First-principles data

## TiWO5 in I4mm, cell parameters taken from SnWO5
vdW-DF-cx results
remark: doubtful
electron effective mass m*: 0.40 m_0

## MnFe in P4/mmm, +2.4% axial strain in the [001] direction
DFT (PBE) results
remark: doubtful
density of electronic states g(E) within roughly 0.2 eV on either side of the Fermi level: 1.568 states/eV per atom
average Fermi velocity: 3.107 10⁵ m/s
E_strained − E_unstrained: 5.103 meV per atom
uniaxial stress (tension positive): 6.481 GPa

## CuAgB2C2 in P-3m1
PET-OMat-S (machine-learned potential) results
remark: doubtful: it relaxed to a cell whose proportions differ from the given one's by over 8%
formation energy from the elements: 0.26 eV/atom

## WC-type NbN in P-6m2, +0.5% uniaxial strain along [0001]
DFT (PBE) results
density of electronic states g(E) within roughly 0.2 eV on either side of the Fermi level: 0.110 states/eV per atom
E_strained − E_unstrained: 0.555 meV per atom
uniaxial stress (tension positive): 3.446 GPa

## ZnAl2P2I2 in C2
PW91 results
harmonic mean of the directional hole effective masses: 0.752 m_0

## β-Fe2PO5, -0.5% axial strain in the [110] direction
r2SCAN meta-GGA results
net magnetic moment μ: 0.00 μB/atom

## SnGe in P3m1, +2.4% biaxial strain in the (0001) plane, other dimensions held
PET-OMat-S (machine-learned potential) results
E_strained − E_unstrained: 11.03 meV per atom
half-trace of the in-plane stress tensor (compression negative): 2.299 GPa

## rock-salt CrN in Fm-3m
DFT (PBEsol) results
remark: not the ground state
B0: 201 GPa
lab value: bulk modulus = 257 GPa (powder, 300 K, synchrotron X-ray diffraction in a large-volume press)

## LiNbO3-type magnesium titanate
DFT (PBEsol) results
single-crystal elastic constant C13: 97.66 GPa
single-crystal elastic constant C33: 265.1 GPa
single-crystal elastic constant C44: 73.13 GPa
Poisson's ratio (Voigt–Reuss–Hill average): 0.289
isotropic aggregate VP: 8.483 km/s
speed of sound (shear waves, polycrystal): 4.622 km/s
lab value: MgTiO3 (ilmenite structure, R-3): longitudinal speed of sound = 8.38 km/s (polycrystal), transverse speed of sound = 4.49 km/s (polycrystal)

## Al3As2Sb in Imm2, -2% biaxial strain in the (001) plane
DFT (PBEsol) results
lowest Γ-point phonon frequency excluding acoustic modes (imaginary reported as negative): 66.53 cm^-1

## Pb2SnTiO6 in P4/mmm
DFT (PBEsol) results
mean atomic volume: 12.8 A^3/atom

## NaAgCl2 in P3m1
HSE06@PBE results
calculated band gap: 3.47 eV

## PtPdSe4 in P21/c, +3% axial strain in the [010] direction
r2SCAN meta-GGA results
calculated min. direct gap: 0.830 eV

## Mg2CaHgTe4 in R3m
SevenNet-l3i5 (machine-learned potential) results
remark: without LO-TO splitting
highest optical phonon frequency at Γ: 212 cm^-1

## InGa2As3 in P3m1, biaxial ε∥ = +0.8%, (10-10) plane
DFT (PBEsol) results
c-axis length: 10.17 Å
ρ: 5.350 g/cm^3
mean nearest-neighbor separation: 2.488 Å
shortest As–neighbor distance in the first coordination shell: 2.457 Å
longest center-to-vertex distance in the As coordination polyhedron: 2.645 Å
ε⊥ (normal to the (10-10) plane): -0.567 %

## AuReO4 in I41/a
DFT (PBEsol) results
remark: doubtful: it relaxed to a cell whose proportions differ from the given one's by over 8%
electron effective mass m*: 0.61 m_0

## Sn6As3I2Cl in C2/m, under 1.5 GPa
DFT (PBE) results
density of electronic states g(E) within roughly 0.4 eV on either side of the Fermi level: 0.151 states/eV per atom

## RuNbN2 in I41/amd
DFT (PBE) results
density of electronic states g(E) within roughly 0.2 eV on either side of the Fermi level: 0.639 states/eV per atom

## disilicon dinitride oxide in Cmc21
DFT (PBE) results
remark: doubtful: it includes the strain energy of another functional's geometry
formation energy from the elements: -1.69 eV/atom
lab value: formation enthalpy = -925 kJ/mol (sinoite, 298.15 K)

## antiperovskite Sc3InC in Pm-3m
DFT (PBE) results
mean atomic volume: 18.9 A^3/atom

## Ba2SrTi3O9 in P-3m1
LDA+U results
remark: doubtful
harmonic mean of the directional hole effective masses: 1.132 m_0

## ZrHfCN in R3m
DFT (PBE) results
density of electronic states g(E) within roughly 0.2 eV on either side of the Fermi level: 0.235 states/eV per atom
average Fermi velocity: 8.610 10⁵ m/s

## TiNbGe2 in Cmmm, biaxial ε∥ = -0.5%, (001) plane
DFT (PBEsol) results
mean atomic volume: 16.0 A^3/atom

## CdZnSi2O6 in R3, biaxial ε∥ = +4.5%, (0001) plane
DFT (PBEsol) results
electron effective mass m*: 0.27 m_0